Calculated properties

Q: What does DFT (r2SCAN) give for C49 TiSi2 (space group Cmcm)?
A: The lattice parameter a is 3.529 Å, the b is 13.54 Å and the length of lattice vector c is 3.563 Å.
In the lab, TiSi2 (Cmcm) shows a = 3.55, b = 13.49, c = 3.55 Å (film, X-ray diffraction, on the paper's own axes).

Q: What does PW91 give for LiBaF3 (lithium barium fluoride) (space group #221) (remark: doubtful)?
A: The m_h* (harmonic average over directions) is 1.887 m0.

Q: What does DFT-LDA give for rock salt niobium monocarbide(001) (4.5 Å thick film) (remark: doubtful: it includes the strain energy of another functional's geometry)?
A: The surface energy γ is 2.00 J/m².
Experiment gives NbC (Fm-3m) a mean surface energy of 2.35 J/m².

Q: What does DFT (PBE) give for FeB-type titanium monosilicide(100) (space group #62) (16.3 Å thick film)?
A: The surface energy γ is 2.34 J/m².

Q: What does GFN1-xTB (tight binding) give for a Sb dopant on a Si site (next to 4 Ge) in C1 Ge3 Si2 (space group #156) (substituted fraction x = 1/8)?
A: The density of states within about 0.4 eV of the Fermi energy is 0.204 states/eV per atom.

Q: What does DFT (PBE) give for Cd3 Hg1 S4 (space group #215)?
A: The volume is 25.8 Å^3/atom.

Task: estimate the hybrid DFT (HSE06) result for a two-dimensional crystal of Bi1 Sb1 Se2 Te1.
Answer: ionization potential (IP) 6.07 eV

Task: estimate the SevenNet-0 (machine-learned potential) result for Ba1 Mg2(10-10) (space group #194) (11.4 Å thick film).
Answer: surface energy γ 0.22 J/m²

Q: What does DFT (r2SCAN) give for the (100) surface of BaNiS2 (space group P4/nmm) (6.6 Å film) (remark: doubtful: it includes the strain energy of another functional's geometry)?
A: The surface energy γ is 0.73 J/m².

Q: What does DFT-LDA give for the (010) face of HfZrO4 (HZO) (space group #7) (15.1 Å thick film)?
A: The surface energy γ is 2.25 J/m².

Task: estimate the DFT (r2SCAN) result for B2 ScRu(110) (space group #221) (9.1 Å thick film) (remark: doubtful: it includes the strain energy of another functional's geometry).
Answer: surface energy γ 2.04 J/m²

Q: What does DFT (PBE) give for a sheet of Sn4SeS3Te4?
A: The density of states within about 0.4 eV of the Fermi energy is 0.251 states/eV per atom and the mixing enthalpy ΔH_mix with respect to SnSeTe and SnSTe in the same 2D structure is 1.800 meV per atom.

Q: What does HSE06@PBE give for rhombohedral molybdenum disulphide?
A: The calculated band-gap energy is 1.25 eV.

Task: estimate the PBE0@PBE result for a two-dimensional crystal of Ga1 In1 S2 (space group #160) (layer count 1) (remark: doubtful).
Answer: ionization potential (IP) 7.42 eV

Q: What does DFT (PBE) give for O14 Sn1 Ti3 Y4 (space group #166) (remark: doubtful)?
A: The conduction-band effective mass is 1.76 m0.

Task: estimate the HSEsol result for As2 Cd2 Sr1(0001) (space group #164) (7.3 Å thick film).
Answer: electron affinity (EA) 3.55 eV

Q: What does DFT (PBE) give for the (100) surface of ZrNiSi2 (space group Pmn21) (7.7 Å film) (remark: doubtful: it includes the strain energy of another functional's geometry)?
A: The surface energy γ is 1.31 J/m².

Q: What does hybrid DFT (HSE06) give for the (010) surface of In4AlAs2Sb3 (space group Cm) (8.9 Å film)?
A: The ionization potential (IP) is 5.19 eV.

Task: estimate the DFT-LDA result for L11 PtCu(11-20) (8.2 Å thick film).
Answer: E_vac − E_F 5.27 eV

Q: What does hybrid DFT (HSE06) give for Ga3 P2 Sb1(010) (space group #44) (12.2 Å thick film)?
A: The electron affinity (EA) is 3.80 eV.

Q: What does SevenNet-l3i5 (machine-learned potential) give for the (10-10) surface of NbSiC2 (space group P63mc) (11.0 Å film)?
A: The surface energy γ is 1.58 J/m².

Task: estimate the DFT (PBEsol) result for C5 Si3 Ti2 (space group #160).
Answer: lattice parameter a 3.162 Å and length of lattice vector c 39.25 Å

Task: estimate the PET-OMat-S (machine-learned potential) result for Ru2RhCo2 (space group R3m).
Answer: minimum optical phonon frequency ω_min at the Γ point (imaginary modes negative) 82.04 cm⁻¹

Q: What does DFT (PBEsol) give for MoCrSi2 (space group P21)?
A: The formation enthalpy is -0.36 eV per atom.

Task: estimate the HSE06@PBE result for the (001) face of GaCl2 (gallium(II) chloride) (space group #52) (14.2 Å thick film).
Answer: electron affinity (EA) 2.94 eV

Q: What does DFT (PBEsol) give for delafossite silver aluminum oxide(11-20) (space group #166) (8.7 Å thick film)?
A: The electron affinity (EA) is 3.98 eV.

Task: estimate the revPBE+D3(BJ) result for a Mg dopant on a Zn site in Cd1 O2 Zn1 (space group #156) (11.1% Mg substitution) (remark: doubtful).
Answer: calculated largest energy gap near the Fermi level 0.351 eV

Q: What does DFT-LDA give for Sb substituting for Si (10-fold site) in PdCuSi2Ge2 (space group R3m) (1 in 8)?
A: The density of states within about 0.4 eV of the Fermi energy is 0.378 states/eV per atom.

Task: estimate the DFT (PBEsol) result for the (110) face of GaP (gallium(III) phosphide) (5.8 Å thick film).
Answer: ionization potential (IP) 5.39 eV
Experimentally, the (110) surface of GaP (F-43m) has an ionisation energy of 6.01 eV ((110) face).

Q: What does DFT (PBEsol) give for Ge1 Mn3(111) (space group #221) (6.2 Å thick film)?
A: The E_vac − E_F is 4.75 eV.

Task: estimate the PW91 result for chalcopyrite silver thiogallate(110) (space group #122) (6.1 Å thick film).
Answer: ionization potential (IP) 6.05 eV

Q: What does PBE+D3 give for Ag1 In1 Se4 Zn2 (space group #42)?
A: The volume is 25.2 Å^3/atom.